DFT results

compound & space group & case & functional & remark & result & experiment \\
\hline
tetragonal Rb4OCl2 & I-42d & - & r2SCAN+rVV10 & - & net magnetic moment μ 0.0 μB per atom & - \\
Ho4BBr5 & C2/m & - & r2SCAN+rVV10 & 4f moments left out & net magnetic moment μ 0.0 μB per atom & - \\
rhombohedral Rh3Pd2 & R-3m & - & r2SCAN+rVV10 & - & shear modulus G 105 GPa; Young modulus 277 GPa & - \\
cubic LaPd3Se4 & Pm-3n & - & r2SCAN+rVV10, from the optical spectrum & - & free-carrier plasma energy 2.46 eV & - \\
monoclinic Cu2HgSnSe2S2 & C2 & - & optB86b-vdW & - & volumetric mass density 5.99 g cm⁻³; formation energy ΔEcp relative to the most competing phases 30 meV atom⁻¹ & - \\
orthorhombic ScCoGe & Pnma & gap: HSE06, wavelength: 365, period: 100, width: 30, height: 150 & Meep, on PBEsol & - & extinction ratio of the wire-grid polariser at a wavelength of 365 nm 26.5 dB; WGP transmittance at 365 nm 65 % & - \\
orthorhombic RaSrMgP2 & Cmc2_1 & - & r2SCAN+rVV10 & - & lattice thermal conductivity along the most conductive direction at room temperature (BTE, r2SCAN) 3.15 W/(m·K) & - \\
orthorhombic Rb2MgTe2 & Ibam & - & hybrid DFT (HSE06) & - & theoretical E_gap 3.1 eV & - \\
delta′-niobium mononitride & P6_3/mmc & - & isotropic Eliashberg theory in r2SCAN & - & r2SCAN superconducting transition temperature from isotropic Eliashberg theory including any spin-orbit correction 0.0 K & - \\
rhombohedral NiMn2V3(PO4)6 & R3 & - & Boltzmann equation in r2SCAN+U & without scattering by spins & ratio of κph along the most conductive direction to that along the least conductive (300 K, Boltzmann equation, r²SCAN+U) 1.03; smallest principal value of the lattice thermal conductivity tensor at room temperature from the Boltzmann transport equation with r²SCAN+U 2.51 W/(m·K); average κ_lat (r2SCAN+U, 300 K) 2.55 W/(m·K) & - \\
cubic TiTc2Bi & Fm-3m & spin-orbit: if heavy & the Boltzmann equation for a metal (r2SCAN, scaled by Ziman's formula, with PBEsol's spin-orbit correction) & - & phonon-limited resistivity at 77 K from the Ziman formula (r2SCAN, including any spin-orbit correction) 2.29 uOhm cm & - \\
orthorhombic NdRh2Al10 & Cmcm & - & DFT (r2SCAN) & 4f moments left out & net magnetic moment μ 0.0 μB per atom & - \\
tetragonal Ba5Bi3O & I4/mcm & - & Meep, on r2SCAN+rVV10 with the gap of HSE06 & - & extinction ratio of the wire-grid polariser at a wavelength of 248 nm 22.3 dB; WGP transmittance at 248 nm 43 % & - \\
AgMg2InSe4 & Cm & - & r2SCAN+rVV10 with the gap of HSE06, with independent particles & - & n_max at 1550 nm 2.46 & - \\
tetragonal BaPbCl2F2 & P4mm & - & DD-r2SCANH with spin-orbit coupling & - & DD-r²SCANH Eg(min. direct) − Eg(fundamental) 0.27 eV & - \\
rhombohedral SrNi5P2 & R-3m & - & DFT (r2SCAN) & the magnetic order is undecided & net magnetic moment μ 0.1 μB per atom & - \\
trigonal calcium magnesium nitride (CaMg2N2) & P-3m1 & - & DD-r2SCANH & - & theoretical E_gap 4.0 eV & band gap 3.25 eV (powder, optical reflectance) \\
tetragonal FeCo4 & I4/m & - & r2SCAN+DMFT at 600 K with a fixed double counting, paramagnetic, with an assumed rate for phonons & - & DMFT-calculated specific electrical resistance at 600 K 52 uOhm cm; thermopower at 600 K from DMFT 1.1 μV/K & - \\
orthorhombic HfNbB4 & Immm & - & DFT (r2SCAN) & - & enthalpy of formation -0.9 eV/atom & - \\
monoclinic Mn6AlGe & C2/m & - & DFT (r2SCAN) & - & enthalpy of formation -0.2 eV/atom & - \\
rhombohedral MgTi2O4 & R3m & double counting: following, bands: pbesol, kelvin: 600, wavelength: 5000 & PBEsol+DMFT at 600 K with no U on the anions, paramagnetic, from the conductivity under 0.5 eV & - & DMFT plasma frequency from the optical conductivity below 0.5 eV 2.56 eV & - \\
chalcopyrite magnesium silicon arsenide & - & temperature: 300, grain: 20 & DFT (PBEsol) & - & largest eigenvalue of the κl tensor at room temperature (Peierls–Boltzmann equation, DFT-PBEsol) 11.81 W/(m·K); average κL at room temperature without isotope scattering (PBEsol, phonon BTE) 11.62 W/(m·K); four-phonon scattering fraction for heat-carrying phonons at room temperature (BTE, PBEsol) 12.0 %; Λ50 (PBEsol phonon BTE, 300 K) 135.4 nm; κL along a at room temperature (PBEsol, phonon BTE) 11.81 W/(m·K); lattice thermal conductivity along the b axis at room temperature from the Boltzmann transport equation with PBEsol 11.81 W/(m·K) & - \\
hexagonal InAlO3 & P6_3/mmc & - & DFT (r2SCAN) & - & CBM In(s) fraction 40.1 % & - \\
half-Heusler ScPtBi(100) & - & - & DFT (r2SCAN) & - & surface energy σ 1.2 J m⁻² & - \\
monoclinic Rb2TeSe4 & C2/m & - & r2SCAN+rVV10 & - & volumetric mass density 4.57 g cm⁻³; formation energy ΔEcp relative to the most competing phases -26 meV atom⁻¹; cohesive energy 2.89 eV/atom & - \\
tetragonal NiAs2O4 & P4_2/mbc & - & r2SCAN+U & - & thermal-conductivity-weighted median phonon mean free path Λ50 at room temperature (Boltzmann transport, r2SCAN with Hubbard U) 51.8 nm; Γ_4ph/Γ_total of heat-carrying phonons at room temperature (r2SCAN+U, BTE) 13.0 % & - \\
rhombohedral TmLu2Fe9 & R-3m & - & DFT (r2SCAN) & - & V/N 15 Å3/atom & - \\
monoclinic In2HfS3 & P2_1/m & wavelength: 487, thickness: 500, diameter: 5, bias: 0, gap: HSE06, bands: semilocal, shift: 0.41 & AMSET (on r2SCAN's bands) & with an input set by hand & electron mobility in the photodiode 65.2 cm²/(V s); μp in the photodiode 57.9 cm²/(V s) & - \\
rhombohedral RhTe6Cl3 & R-3c & - & strained cells' levels (r2SCAN, without spin-orbit coupling) & - & deformation potential constant for holes 3.3 eV & - \\
tetragonal ordered Mg0.5Cd0.5Se & P-4m2 & - & DFT (r2SCAN) & - & shear modulus G 16 GPa; Young modulus 44 GPa & - \\
orthorhombic Mg2GeSiN4 & Pmn2_1 & - & hybrid DFT (HSE06) & - & theoretical lowest direct bandgap 3.96 eV & - \\
rhombohedral K4HgP2 & R-3m & - & HSE06+D3 & - & net magnetic moment μ 0.0 μB per atom & - \\